Simulation summary

## CdInPSe (Pmn21)
r2SCAN results
formation energy: -0.6 eV atom⁻¹

## OsBe7Ge8As16 (P1)
r2SCAN results
formation energy: -0.2 eV atom⁻¹

## silver indium telluride (AgInTe2) (I-42d), spin polarisation off
HSE06 results
formation energy: -0.4 eV atom⁻¹
observed: AgInTe2 (I-42d): formation enthalpy = -115.1 kJ/mol (powder, 298 K, solid-state EMF at 420-489 K)

## BiAlS3 (Ama2)
r²SCAN+rVV10 results
formation energy: -0.8 eV atom⁻¹

## La4Pb2C (I4/mmm)
r2SCAN results
formation energy: -0.6 eV atom⁻¹

## rock-salt zirconium carbide
LDA results
formation energy: -0.9 eV atom⁻¹
observed: formation enthalpy = -47 kcal/mol (single crystal, 298.15 K)

## Cu24NbP7Se16S16 (Cm)
r²SCANh results
formation energy: -0.3 eV atom⁻¹

## CaBi7Zr6O23(OH) (P1), spin polarisation off
r2SCAN results
formation energy: -2.5 eV atom⁻¹

## stannite-type Cu2CdSiTe4
r²SCAN+rVV10 results
formation energy: -0.2 eV atom⁻¹

## Cs2SiSe4 (C2/m)
r²SCAN+rVV10 results
formation energy: -1.0 eV atom⁻¹

## PrRh2Pb (Pmma)
r2SCAN results
formation energy: -0.6 eV atom⁻¹

## silver vanadium phosphorus oxide (Ag2VO2(PO4)) (C2/m)
r2SCAN results
formation energy: -1.8 eV atom⁻¹

## Ag4Hg3Sn2Se9 (P1)
r²SCAN+rVV10 results
formation energy: -0.3 eV atom⁻¹

## La4RhSi5O18 (P1)
r2SCAN results
formation energy: -3.0 eV atom⁻¹

## HP-bismuth(III) oxide
r2SCAN results
formation energy: -1.2 eV atom⁻¹
observed: Bi2O3 (P21/c): formation enthalpy = -577 kJ/mol (298 K)

## Bi4CdO8 (P-1)
r2SCAN results
formation energy: -1.1 eV atom⁻¹